Simulation summary

At the GGA-PBEsol level, tetragonal S4SnTi in I-4, no. 82 shows a second-order elastic constant C13 of 15.96 GPa, a second-order elastic constant C33 of 36.98 GPa, a second-order elastic constant C44 of 14.29 GPa, a Hill-averaged Poisson ratio of 0.231, a polycrystalline longitudinal sound velocity of 2.970 km/s and a polycrystalline transverse sound velocity of 1.758 km/s.
According to GGA-PBE, tetragonal Mo2Ti in I4/mmm, no. 139 has a second-order elastic constant C13 of 118.8 GPa, a second-order elastic constant C33 of 316.3 GPa, a second-order elastic constant C44 of 67.40 GPa, a Hill-averaged Poisson ratio of 0.306, a polycrystalline longitudinal sound velocity of 6.083 km/s and a polycrystalline transverse sound velocity of 3.217 km/s.
At the GGA-PBEsol level, rhombohedral CNNaO in R3m, no. 160 ((0001)-plane biaxial strain: +1%) shows a second-order elastic constant C13 of 19.00 GPa, a second-order elastic constant C33 of 85.36 GPa, a second-order elastic constant C44 of 1.30 GPa, a strain energy per atom of 0.180 meV per atom, a direction-averaged in-plane stress σ_ip (positive for tension) of 0.373 GPa and a Hill-averaged Poisson ratio of 0.394.
According to DFT-LDA, Al3PAs2 in I-4m2 has a second-order elastic constant C13 of 60.69 GPa, a second-order elastic constant C33 of 118.3 GPa, a second-order elastic constant C44 of 56.00 GPa, a Hill-averaged Poisson ratio of 0.272, a calculated Vickers hardness (empirical relation) of 6.532 GPa and a polycrystalline longitudinal sound velocity of 6.408 km/s.
According to GGA-PBEsol, trigonal MoNNb in P3m1, no. 156 has a second-order elastic constant C13 of 234.7 GPa, a second-order elastic constant C33 of 423.3 GPa, a second-order elastic constant C44 of 93.03 GPa, a ħω_p (directional average) of 6.481 eV, a free-carrier plasma energy in the ab plane of 6.204 eV and a c-axis Drude plasma frequency of 7.001 eV.
At the r²SCAN level, trigonal CMoV in P3m1, no. 156 shows a second-order elastic constant C13 of 148.2 GPa, a second-order elastic constant C33 of 478.9 GPa, a second-order elastic constant C44 of 117.9 GPa, a ħω_p (directional average) of 5.241 eV, a free-carrier plasma energy in the ab plane of 4.954 eV and a c-axis Drude plasma frequency of 5.772 eV.
As measured, AlN (P63mc) at ambient pressure has a C13 of 98.9 GPa (single crystal, ultrasonic pulse-echo), a Poisson's ratio of 0.25 (ceramic, hot-pressed), a longitudinal speed of sound of 10.72 km/s (ceramic, hot pressed, 1% porosity) and a transverse speed of sound of 6.27 km/s (typical polycrystalline ceramic, density 3.23 g/cm3). As measured, AlN (wurtzite, P63mc) at ambient pressure has a C33 of 390 GPa (300 K) and a C44 of 120 GPa (300 K). According to GGA-PBEsol, wurtzite AlN (P = 3 GPa) has a second-order elastic constant C13 of 118.9 GPa, a second-order elastic constant C33 of 366.3 GPa, a second-order elastic constant C44 of 111.7 GPa, a Hill-averaged Poisson ratio of 0.264, a polycrystalline longitudinal sound velocity of 10.64 km/s and a polycrystalline transverse sound velocity of 6.022 km/s.
At the GGA-PBEsol level, TaRuRhAl in P4mm shows a second-order elastic constant C13 of 198.4 GPa, a second-order elastic constant C33 of 309.3 GPa, a second-order elastic constant C44 of 112.4 GPa, a ħω_p (directional average) of 5.018 eV, a free-carrier plasma energy in the ab plane of 4.898 eV and a c-axis Drude plasma frequency of 5.250 eV.
When O2Si (amorphous) is measured, the Poisson's ratio is 0.17 (glass) and the longitudinal speed of sound is 5.95 km/s. When O2Si (amorphous, fused quartz) is measured, the transverse speed of sound is 3764 m/s. According to GGA-PBEsol, beta-cristobalite O2Si in I-42d, no. 122 has a second-order elastic constant C13 of 13.07 GPa, a second-order elastic constant C33 of 82.30 GPa, a second-order elastic constant C44 of 19.53 GPa, a Hill-averaged Poisson ratio of 0.047, a polycrystalline longitudinal sound velocity of 5.229 km/s and a polycrystalline transverse sound velocity of 3.606 km/s.
At the r²SCAN level, hexagonal AsMo2P in P-6m2, no. 187 shows a second-order elastic constant C13 of 150.5 GPa, a second-order elastic constant C33 of 457.5 GPa, a second-order elastic constant C44 of 165.7 GPa, a ħω_p (directional average) of 5.249 eV, a free-carrier plasma energy in the ab plane of 4.883 eV and a c-axis Drude plasma frequency of 5.914 eV.
At the GGA-PBEsol level, defect chalcopyrite Ga2HgTe4 shows a second-order elastic constant C13 of 25.49 GPa, a second-order elastic constant C33 of 47.69 GPa, a second-order elastic constant C44 of 25.39 GPa, a Hill-averaged Poisson ratio of 0.260, a polycrystalline longitudinal sound velocity of 2.908 km/s and a polycrystalline transverse sound velocity of 1.657 km/s.
According to GGA-PBEsol, trigonal HfMoSi in P3m1, no. 156 has a second-order elastic constant C13 of 136.3 GPa, a second-order elastic constant C33 of 246.2 GPa, a second-order elastic constant C44 of 80.06 GPa, a ħω_p (directional average) of 4.246 eV, a free-carrier plasma energy in the ab plane of 4.550 eV and a c-axis Drude plasma frequency of 3.561 eV.
At the GGA-PBEsol level, trigonal CHfNNb in P3m1, no. 156 shows a second-order elastic constant C13 of 144.0 GPa, a second-order elastic constant C33 of 593.2 GPa, a second-order elastic constant C44 of 124.8 GPa, a ħω_p (directional average) of 3.412 eV, a free-carrier plasma energy in the ab plane of 2.783 eV and a c-axis Drude plasma frequency of 4.409 eV.
At the GGA-PBEsol level, hexagonal AsMo2Sb in P-6m2, no. 187 shows a second-order elastic constant C13 of 152.2 GPa, a second-order elastic constant C33 of 350.5 GPa, a second-order elastic constant C44 of 148.9 GPa, a ħω_p (directional average) of 4.678 eV, a free-carrier plasma energy in the ab plane of 4.465 eV and a c-axis Drude plasma frequency of 5.076 eV.
Measurements on unstrained AlRu (Pm-3m) find a Poisson's ratio of 0.28 (polycrystal, experimental column of Table 8). According to r²SCAN, hexagonal AlRu in P63/mmc, no. 194 (cell parameters taken from AlCu) has a second-order elastic constant C13 of 163.2 GPa, a second-order elastic constant C33 of 398.7 GPa, a second-order elastic constant C44 of 108.4 GPa, a Hill-averaged Poisson ratio of 0.299, a polycrystalline longitudinal sound velocity of 7.145 km/s and a polycrystalline transverse sound velocity of 3.826 km/s.
According to GGA-PBEsol, RuAgCu2 in P3m1 has a second-order elastic constant C13 of 109.2 GPa, a second-order elastic constant C33 of 284.2 GPa, a second-order elastic constant C44 of 46.57 GPa, a ħω_p (directional average) of 6.263 eV, a free-carrier plasma energy in the ab plane of 6.773 eV and a c-axis Drude plasma frequency of 5.094 eV.